According to r²SCAN, monoclinic Cu<sub>5</sub>Fe<sub>3</sub> (P2/m) has a mean atomic volume of 11.9 Å^3/atom. At the HSE06+D3 level, monoclinic ordered Zr<sub>0.5</sub>Ti<sub>0.5</sub>S<sub>2</sub> (P2/m) (biaxially strained by +1.5% in the (100) plane) shows a mean atomic volume of 21.8 Å^3/atom. According to r²SCAN, CsLiGeF6 (P312) has a mean atomic volume of 16.6 Å^3/atom. According to MACE-MPA-0 (machine-learned potential), triclinic Ir<sub>2</sub>Cu<sub>2</sub>Ag<sub>2</sub>Ni (P1) (ordered P1 structure with 46% unlike-atom pairs) has a mean atomic volume of 14.2 Å^3/atom. At the GGA-PBEsol level, α-PbO2-type tin dioxide (Pbcn) shows a mean atomic volume of 12.0 Å^3/atom. Experimentally, SnO2 (P42/mnm) has a volume of 11.91 Å³/atom (diffraction). According to DFT-LDA, trigonal AlBN<sub>2</sub> (P3m1) has a mean atomic volume of 8.0 Å^3/atom. At the r²SCAN level, BaNiO3-type barium titanium selenide (uniaxial strain ε = -2% along [0001]) shows a mean atomic volume of 26.0 Å^3/atom. According to MACE-MPA-0 (machine-learned potential), tetragonal AuHg2GaTe4 (I-4) has a mean atomic volume of 34.2 Å^3/atom. According to GFN1-xTB (tight binding), orthorhombic ordered Sn<sub>0.25</sub>Si<sub>0.75</sub> (Pmmn) has a mean atomic volume of 24.2 Å^3/atom. At the HSE06+D3 level, C15H30InN3O3S3 (P-1) (at 1.5 GPa) (remark: doubtful: the cell isn't fully relaxed) shows a mean atomic volume of 9.0 Å^3/atom. At the r2SCAN+SOC level, tetragonal RhLa<sub>3</sub>Te<sub>2</sub> (I4/mmm) shows a mean atomic volume of 32.4 Å^3/atom. At the GGA-PBEsol level, trigonal TlHgCsCl<sub>6</sub> (P312) (uniaxial strain ε = +1% along [11-20]) shows a mean atomic volume of 34.3 Å^3/atom. At the r²SCAN level, rhombohedral Rh<sub>3</sub>Te<sub>2</sub> (R32) shows a mean atomic volume of 20.0 Å^3/atom. In experiments on Rh3Te2 (Cmcm), the volume is 17.70 Å³/atom (diffraction). At the DFT-LDA level, rhombohedral CdK<sub>4</sub>As<sub>2</sub> (R-3m) shows a mean atomic volume of 35.3 Å^3/atom. As measured, CdK4As2 (R-3m) has a volume of 38.42 Å³/atom (diffraction). At the r²SCAN level, tetragonal In<sub>3</sub>Ru (P4<sub>2</sub>/mnm) (uniaxial strain ε = +1% along [100]) shows a mean atomic volume of 22.6 Å^3/atom. At the GGA-PBEsol level, orthorhombic Sb<sub>2</sub>O<sub>5</sub> (antimony pentoxide) (Pbam) shows a mean atomic volume of 12.4 Å^3/atom. Experiment gives Sb2O5 (C2/c) a volume of 11.37 Å³/atom (diffraction). According to HSE, PuSi (F-43m) (remark: not the ground state) has a mean atomic volume of 33.5 Å^3/atom. In the lab, PuSi (Pnma) shows a volume of 21.85 Å³/atom (diffraction). According to PET-OMat-S (machine-learned potential), tetragonal ordered In<sub>0.75</sub>Ga<sub>0.25</sub>As (I4/mmm) (biaxially strained by -0.8% in the (001) plane) has a mean atomic volume of 22.6 Å^3/atom. According to optPBE-vdW, triclinic PSnF<sub>7</sub> (P-1) has a mean atomic volume of 12.9 Å^3/atom. According to MACE-MPA-0 (machine-learned potential), tetragonal Al<sub>4</sub>CoRu<sub>3</sub> (I4/mmm) has a mean atomic volume of 13.2 Å^3/atom. At the MACE-MPA-0+D3(BJ) (machine-learned potential) level, hexagonal Na<sub>3</sub>Ba<sub>3</sub>As<sub>2</sub>Bi (P-62m) (at 4.5 gigapascals) shows a mean atomic volume of 27.7 Å^3/atom. At the vdW-DF-cx level, monoclinic MoP<sub>2</sub> (molybdenum diphosphide) (C2/m) shows a mean atomic volume of 14.6 Å^3/atom. At the EAM (force field) level, hexagonal Co<sub>3</sub>Ta<sub>4</sub> (P6/mmm) shows a mean atomic volume of 15.0 Å^3/atom. At the PET-OMat-S (machine-learned potential) level, rhombohedral CrPbZnMgO<sub>6</sub> (R3) (remark: doubtful: this method may have relaxed the cell to another structure than the given one) shows a mean atomic volume of 11.4 Å^3/atom.